Simulation summary

According to GGA-PBEsol, the (001) Sc2NO surface (C2/c, monoclinic) (d_slab = 8.9 Å) has a work function of 1.63 eV. According to mBEEF, Hf at the Zr position (Hf(Zr)) in zirconium nickel silicide ZrNi2Si2 (P4/nmm, tetragonal) (sublattice concentration 1/8) has a density of states within about 0.4 eV of the Fermi level of 0.454 states/eV per atom. According to r2SCAN meta-GGA, Ta at the vanadium position (Ta(V)) (15-fold site) in vanadium carbide V3C (Cmcm, orthorhombic) (sublattice concentration 1/18) has a density of states within about 0.4 eV of the Fermi level of 0.511 states/eV per atom. At the MACE-MPA-0 (machine-learned potential) level, the (110) face of calcium titanium tungsten oxide CaTi2WO8 (C2/m, monoclinic) (d_slab = 14.1 Å) shows a surface energy of 0.88 J/m². According to r2SCAN meta-GGA, Mg5YPt (Cmcm) has a lattice constant a of 4.290 Å, a lattice constant b of 10.07 Å and a lattice constant c of 14.28 Å. At the r²SCAN+D3(BJ)-ATM level, the (100) surface of Ag2S3 (Fdd2) (12.0 Å film) shows a computed smallest direct gap of 1.237 eV. According to HSE06 hybrid DFT, the (11-20) CaBSi surface (P-6m2, hexagonal) (d_slab = 8.8 Å) has a computed band gap of 0.00 eV. According to PET-MAD-S 1.6 (machine-learned potential), the scandium zirconium antimonide Sc5ZrSb6 (C2/m, monoclinic) (remark: without LO-TO splitting) has a highest zone-center phonon frequency of 224 cm⁻¹. According to GGA-PBEsol, a neutral Pb vacancy (V(Pb)) in lead hafnium oxide PbHfO3 (R3m, rhombohedral) (cell size N_atoms = 35) has a computed widest gap near the Fermi level of 3.393 eV and a computed gap between filled and empty levels of 0.000 eV. Experimentally, undoped PbHfO3 (perovskite, Pbam) has a band gap of 3.4 eV (optical measurement). According to r2SCAN meta-GGA, Co at the Pd position (Co(Pd)) (site 5 of 5) in MnPd12Au3 intermetallic (P4/mmm, tetragonal) (sublattice concentration 1/24) has a lattice constant a of 3.928 Å, a lattice constant c of 15.87 Å, a mean distance from the doped site to its 12 nearest neighbours of 2.772 Å and a change in volume per atom of -0.497 %. At the r2SCAN meta-GGA level, Ga substituting for Si in BaPdSi (P213) (1 in 8) shows a density of states within about 0.4 eV of the Fermi level of 0.388 states/eV per atom. At the HSE03 level, the (001) face of Ta2Mn intermetallic (I4/mmm, tetragonal) (d_slab = 4.8 Å) (remark: doubtful: it includes the strain energy of another functional's geometry) shows a surface energy of 3.33 J/m². At the vdW-DF2 level, Ge at the Si position (Ge(Si)) in V4SiSb2 (C2/c, monoclinic) (sublattice concentration 1/4) shows a density of states within about 0.4 eV of the Fermi level of 0.864 states/eV per atom. At the AM05 level, Al2Ga3Sb3Se3 (Pmm2, orthorhombic) (remark: doubtful: it includes the strain energy of another functional's geometry) shows a formation energy of -0.32 eV per atom. According to r²SCAN+SOC, the (010) surface of TiW3 (Immm) (8.9 Å film) has a density of states within about 0.2 eV of the Fermi level of 0.934 states/eV per atom. According to r²SCAN+rVV10, ScSiTe3 (P-31m, trigonal) has a mean electron effective mass of 0.52 electron masses. At the vdW-DF-cx level, the (100) face of potassium palladium telluride K2PdTe2 (Immm, orthorhombic) (d_slab = 12.0 Å) (remark: doubtful: it includes the strain energy of another functional's geometry) shows a surface energy of 0.67 J/m². According to r2SCAN meta-GGA, the (11-20) Bi2SbTe surface (R-3m, rhombohedral) (d_slab = 9.2 Å) (remark: doubtful) has a density of states within about 0.2 eV of the Fermi level of 0.397 states/eV per atom. At the HSE06 hybrid DFT level, a (100) film of ScNi2B2C (about 8 Å thick (on the ordered crystal's own axes), with Co for the outermost Ni) shows a computed band gap of 0.00 eV. According to r²SCAN+rVV10, Bi at the Sn position (Bi(Sn)) in Hf6MnSn2 intermetallic (P-62m, hexagonal) (sublattice concentration 1/6) has a density of states within about 0.4 eV of the Fermi level of 0.813 states/eV per atom. According to HSE12, LaNi2In intermetallic (P6_3/mmc, hexagonal) has a density of states within about 0.4 eV of the Fermi level of 0.507 states/eV per atom. According to r2SCAN meta-GGA, the (11-20) face of Rh3NiGa2 intermetallic (P-3m1, trigonal) (d_slab = 8.4 Å) has a net magnetic moment of 0.31 μB per atom. At the r2SCAN meta-GGA level, a neutral Pt vacancy (14-fold site) in Pt3Ni5GeSi3 (Pm) (24-atom cell) (remark: doubtful: a label or description may not fit the structure that was computed) shows a mean outward shift of the defect site's first shell of neighbours of -0.028 Å. At the WC level, the (100) face of HfPt2Cu intermetallic (I4/mmm, tetragonal) (d_slab = 7.9 Å) shows a density of states within about 0.2 eV of the Fermi level of 0.845 states/eV per atom.